barium aluminum tantalate in Fm-3m, no. 225 / HSE06+BSE / binding energy of the lowest direct exciton 0.763 eV / refractive index at 589 nm with excitons 2.206
AuBO2 in Cc, no. 9 / G0W0+BSE / binding energy of the lowest direct exciton 0.505 eV
YScAl2O6 in R-3, no. 148 / HSE06+BSE / binding energy of the lowest direct exciton 1.128 eV / energy of the lowest bright exciton 5.736 eV / refractive index at 589 nm with excitons 1.959
sodium cadmium phosphate in I-4, no. 82 / HSE06+BSE / binding energy of the lowest direct exciton 1.355 eV / energy of the lowest bright exciton 4.385 eV / refractive index at 589 nm with excitons 1.645
Ca4N2ClI in P-6m2, no. 187, -3% strain applied along the [11-20] axis / G0W0+BSE / binding energy of the lowest direct exciton 0.640 eV / energy of the lowest bright exciton 3.310 eV / refractive index at 589 nm with excitons 2.297
aluminum oxide in Cmc2_1, no. 36 / HSE06+BSE / binding energy of the lowest direct exciton 0.936 eV / energy of the lowest bright exciton 5.064 eV / refractive index at 589 nm with excitons 1.649 [experiment: Al2O3 (R-3c): exciton binding 0.13 eV (from a model of the critical points, by vacuum ultraviolet spectroscopy); Al2O3 (phase not stated): refractive index 1.8 (rounded)]
BeCN2 in I-4m2, no. 119, +2% strain applied along the [001] axis / HSE06+BSE / binding energy of the lowest direct exciton 1.171 eV / refractive index at 589 nm with excitons 2.032
beta-cristobalite-type germania in I-42d, no. 122, (001) biaxial strain, ε = +2% / G0W0+BSE / binding energy of the lowest direct exciton 1.155 eV / energy of the lowest bright exciton 5.915 eV / refractive index at 589 nm with excitons 1.661 [experiment: unstrained GeO2 (amorphous): refractive index 1.607 (at 589 nm)]
zirconium silicate in P4/nbm, no. 125 / HSE06+BSE / binding energy of the lowest direct exciton 0.789 eV / energy of the lowest bright exciton 4.527 eV / refractive index at 589 nm with excitons 2.054 [experiment: ZrSiO4 (zircon, I41/amd): refractive index 1.926 (at 589 nm, natural mineral)]
MgY2SiO6 in R-3, no. 148 / HSE06+BSE / binding energy of the lowest direct exciton 0.645 eV / energy of the lowest bright exciton 6.394 eV / refractive index at 589 nm with excitons 1.987
orthorhombic calcium zirconate in Pnma, no. 62 / G0W0+BSE / binding energy of the lowest direct exciton 0.604 eV / energy of the lowest bright exciton 5.264 eV / refractive index at 589 nm with excitons 2.074 [experiment: refractive index 2.06 (orthorhombic perovskite, at 589 nm, greatest principal value)]
PbTl2Se2O8 in R-3m / HSE06+BSE / binding energy of the lowest direct exciton 0.938 eV / energy of the lowest bright exciton 4.328 eV / refractive index at 589 nm with excitons 2.181
ScY2LuO6 in P3m1, no. 156 / HSE06+BSE (remark: doubtful) / binding energy of the lowest direct exciton 0.695 eV / energy of the lowest bright exciton 5.197 eV / refractive index at 589 nm with excitons 2.164
AlTaO4 in F-43m, on the lattice of GaTaO4 / HSE06+BSE / binding energy of the lowest direct exciton 2.356 eV / energy of the lowest bright exciton 4.267 eV / refractive index at 589 nm with excitons 1.641
silicon tetrafluoride in I-43m, no. 217 / HSE06+BSE / binding energy of the lowest direct exciton 3.688 eV / energy of the lowest bright exciton 8.122 eV / refractive index at 589 nm with excitons 1.322
H2CdO2 in Cm / HSE06+BSE / binding energy of the lowest direct exciton 0.474 eV / refractive index at 589 nm with excitons 1.851 [experiment: H2CdO2 (P-3m1): refractive index 1.7 (at 589 nm, least principal value)]
bismuth niobate in C2/c, no. 15, (001) biaxial strain, ε∥ = +2%, ε⊥ = 0 / HSE06+BSE / binding energy of the lowest direct exciton 0.347 eV / energy of the lowest bright exciton 3.665 eV / refractive index at 589 nm with excitons 2.592
LaY2LuO6 in P3m1, no. 156 / HSE06+BSE (remark: doubtful) / binding energy of the lowest direct exciton 0.630 eV / refractive index at 589 nm with excitons 2.077
BaHfAs2O8 in P-3, no. 147 / HSE06+BSE / binding energy of the lowest direct exciton 1.117 eV / energy of the lowest bright exciton 5.053 eV / refractive index at 589 nm with excitons 1.859
K2CdSiO4 in I-4, no. 82 / G0W0+BSE / binding energy of the lowest direct exciton 0.951 eV / energy of the lowest bright exciton 4.965 eV / refractive index at 589 nm with excitons 1.702
CaSnF6 in P312, no. 149, P = 4 GPa / G0W0+BSE / binding energy of the lowest direct exciton 2.509 eV / energy of the lowest bright exciton 7.637 eV / refractive index at 589 nm with excitons 1.482
Rb2TlSbO4 in Imm2, no. 44 / HSE06+BSE / binding energy of the lowest direct exciton 1.066 eV / energy of the lowest bright exciton 2.921 eV / refractive index at 589 nm with excitons 2.148
t-zirconium dioxide / G0W0+BSE / binding energy of the lowest direct exciton 0.370 eV / energy of the lowest bright exciton 5.410 eV / refractive index at 589 nm with excitons 2.344 [experiment: ZrO2 (tetragonal, P42/nmc): refractive index 2.05 (film, visible region, approximate)]
CaO3 in Aea2, no. 41, (001) biaxial strain, ε = +0.5% / HSE06+BSE / binding energy of the lowest direct exciton 2.373 eV
KHI2 in C2/c, no. 15 / HSE06+BSE / binding energy of the lowest direct exciton 1.297 eV / energy of the lowest bright exciton 3.778 eV / refractive index at 589 nm with excitons 2.098
ordered Hf0.75Ti0.25O2 in C2/m, no. 12, constrained to the Hf3ZrO8 lattice / HSE06+BSE / binding energy of the lowest direct exciton 0.701 eV / refractive index at 589 nm with excitons 2.238
AgNO3 in R-3c / HSE06+BSE / binding energy of the lowest direct exciton 1.088 eV / energy of the lowest bright exciton 2.632 eV
Rb2SeCl6 in Fm-3m / HSE06+BSE / binding energy of the lowest direct exciton 1.064 eV / energy of the lowest bright exciton 2.709 eV
AlB4N5 in I-4m2, -2.25% biaxial strain in the (001) plane, other dimensions held / HSE06+BSE / binding energy of the lowest direct exciton 0.390 eV / refractive index at 589 nm with excitons 2.138
CaGeF6 in Fm-3m, no. 225, constrained to the CaTiF6 lattice / HSE06+BSE / binding energy of the lowest direct exciton 3.228 eV / energy of the lowest bright exciton 6.175 eV / refractive index at 589 nm with excitons 1.427
BaB2SnO6 in R-3, -1% biaxial strain in the (0001) plane / HSE06+BSE / binding energy of the lowest direct exciton 0.953 eV / refractive index at 589 nm with excitons 1.847
cesium hexachloroantimonate in R-3, no. 148, (0001) biaxial strain, ε = -1.2% / HSE06+BSE / binding energy of the lowest direct exciton 2.090 eV / energy of the lowest bright exciton 2.000 eV